- LaRuRhAs2 [I-4m2]: r²SCAN unscreened free-electron (Drude) plasma energy 3.65 eV, smallest principal Drude plasma energy ħω_p 3.45 eV, ħω of the lowest plasmon 15.87 eV, solar absorptance of an opaque sample 48 %, visible light transmittance of a 10 nm film 25 %, hyperbolic bandwidth 0.00 eV
- Pd2CuAu2 [C2/m]: r²SCAN volume-specific absorption cross-section σ_abs/V of a small sphere in H₂O (400–700 nm) 20 μm²/μm³, volume-specific absorption cross-section σ_abs/V of a small sphere in H₂O (700–1350 nm) 4.8 μm²/μm³
- Zr3Rh2PtAl3 [P-62m]: r²SCAN ⟨ε_2^inter⟩ (800–2500 nm) 26
- SrLaNpO6 [P-31c]: r2SCAN with spin–orbit coupling VB spin splitting 0.00 meV, linear spin-splitting coefficient for holes 0.00 eV Å, spin splitting Δ_CB 0.00 meV, k-linear conduction-band spin-splitting coefficient 0.00 eV Å
- ScPuO3 [Pnma]: r2SCAN+U energy above the ground-state hull 0.0 meV per atom, ρ 8.65 g/cc
- Ba2LaMoO6 [C2/m]: r2SCAN+U shifted to the HSE06 gap static refractive index n(0) 2.19, high-frequency dielectric constant 4.78, index of refraction at 589 nm 2.27, optical birefringence (λ → ∞) 0.062, optical anisotropy Δn (589 nm) 0.076, photon energy hν at the 1 per micron onset of direct absorption 3.11 eV
- GeOSe [C2]: r2SCAN+rVV10 shear modulus 13.0 GPa, Young's modulus (Y) 32.2 GPa, Poisson ratio 0.24, ρ 4.20 g/cc, bulk modulus under hydrostatic loading 16.0 GPa, universal anisotropy factor A_U 8.6
- Ca2Ni5Si4 [Fmmm]: r²SCAN average volume per atom 14.9 Å³ per atom
- Ti4VBi2 [I4/mcm]: r²SCAN plasma frequency ω_p 2.06 eV, RMS Fermi velocity 1.98 ×10⁵ m/s, λ × ρ_0 28.3 ×10⁻¹⁶ Ω m², ħω_p,min 1.62 eV, Drude plasma energy (maximum over directions) 2.74 eV, ρλ product along the best axis 14.2 ×10⁻¹⁶ Ω m²
- CsCeHgS3 [Cmcm]: r2SCAN+rVV10 d_NN(Hg–S) 2.47 Å, d_NN(Ce–S) 2.87 Å, d_NN(Cs–S) 3.49 Å
- La2PdPtO6 [C2/m]: r²SCAN band gap pressure coefficient 8.1 meV/GPa, computed slope of E_g versus the natural logarithm of volume -1.21 eV, computed volume deformation potential of the minimum direct band gap -1.21 eV, bulk modulus under hydrostatic loading 149 GPa
- NiCoGeO4 [Imma]: r2SCAN+U elastic constant C44 92.6 GPa, elastic constant C55 90.5 GPa, elastic constant C66 75.5 GPa
- Nb3Mn [Immm]: r²SCAN N(E_F) 0.93 per eV per atom
- Zr6CoSi2 [P-62m]: r²SCAN bulk elastic modulus 126 GPa
- HfTiInN [P-3m1]: r²SCAN resistivity–mean free path product along the worst axis 42.1 ×10⁻¹⁶ Ω m²
- Sc2CrMn3 [C2]: r²SCAN elastic constant C46 11.0 GPa
- MgHgTe2 [R3m]: r2SCAN+rVV10 shear modulus 13.0 GPa, Young's modulus (Y) 35.3 GPa, Poisson ratio 0.35, ρ 5.86 g/cc, bulk modulus under hydrostatic loading 40.6 GPa, universal anisotropy factor A_U 1.1
- RhBrCl2 [C2/m]: r2SCAN+rVV10 principal EFG component V_zz at the Cl site -20.7 ×10²¹ V/m², η of the EFG at Cl 0.33, unsigned quadrupole coupling constant (QCC) of Cl 41.0 MHz, highest Cl NQR frequency 20.9 MHz
- Sr2Au4In3Bi [P-4m2]: r²SCAN real part of the dielectric constant at a wavelength of 633 nm -11, imaginary part of the dielectric function at 633 nm 14
- SrAlSn [P63/mmc]: r²SCAN (remark: metallic, and in good metals electrons carry most of the heat) bulk/shear modulus ratio 1.36, longitudinal speed of sound 4.31 km/s, transverse elastic wave velocity v_t 2.62 km/s, average speed of sound 2.90 km/s, characteristic Debye temperature Θ 281 K, κ_min 0.57 W m⁻¹ K⁻¹
- Cs3La2BiSe6 [C2/m]: r2SCAN shifted to the HSE06 gap with spin–orbit coupling static refractive index n(0) 2.47, high-frequency dielectric constant 6.08, index of refraction at 589 nm 2.76, optical birefringence (λ → ∞) 0.146, optical anisotropy Δn (589 nm) 0.239, photon energy hν at the 1 per micron onset of direct absorption 2.74 eV
- Rb3KTl2I6 [C2/m]: r2SCAN+rVV10 computed band gap 3.78 eV
- Rb4VSe4 [P42/nmc]: r2SCAN+rVV10 Curie point 2.8 K, magnetic transition temperature from mean-field theory (MFT) 3.7 K, T_CW 3.7 K, energy width of the spin-wave spectrum 3.8 meV, spin-wave stiffness 18 meV Å², exchange stiffness A 0.02 pJ/m
- NbW4Ir5 [P4/mmm]: r²SCAN 4d-projected electron count per Nb site in the occupied bands 4.2, occupied Nb 4d band centre relative to E_F -2.52 eV, 5d-projected electron count per W site in the occupied bands 4.9, occupied W 5d band centre relative to E_F -3.28 eV, 5d-projected electron count per Ir site in the occupied bands 7.8, occupied Ir 5d band centre relative to E_F -3.58 eV
- Tl2PdBr2Cl2 [Cmmm]: r2SCAN+rVV10 c-axis hole effective mass 0.41 m_e, hole effective mass along b 0.51 m_e, hole effective mass along the a axis 0.90 m_e
- C15 ThIr2: r²SCAN E_f -0.86 eV per atom [observed: formation enthalpy = -234 kJ/mol (give or take 0.035, by high-temperature direct synthesis calorimetry)]
- Ba3Ir4Ge4 [I-43m]: r²SCAN d_NN(Ir–Ge) 2.49 Å, d_NN(Ba–Ge) 3.22 Å
- Hf2MnCoIr2Al2 [P-4m2]: r²SCAN net magnetization 0.19 T, Fermi-level spin polarization -6 %
- Pd2MnIn [Fm-3m]: r²SCAN magnetic moment 1.11 μ_B/atom
- ScTa2Co9 [R-3m]: r²SCAN resistivity–mean free path product along the worst axis 18.6 ×10⁻¹⁶ Ω m², degree of transport spin polarisation 34 %
- C7H11ClN2O2S [P-1]: r2SCAN+rVV10 2p-projected electron count per C site in the occupied bands 2.6, normalized first moment of the occupied C 2p projected density of states about the VBM -5.49 eV, 1s-projected electron count per H site in the occupied bands 0.6, normalized first moment of the occupied H 1s projected density of states about the VBM -5.39 eV, 2p-projected electron count per O site in the occupied bands 4.0, normalized first moment of the occupied O 2p projected density of states about the VBM -4.90 eV
- MnNi14Ir [Amm2]: r²SCAN plasma frequency ω_p 4.29 eV, RMS Fermi velocity 2.70 ×10⁵ m/s, λ × ρ_0 9.41 ×10⁻¹⁶ Ω m², ħω_p,min 3.87 eV, Drude plasma energy (maximum over directions) 4.52 eV, ρλ product along the best axis 8.30 ×10⁻¹⁶ Ω m²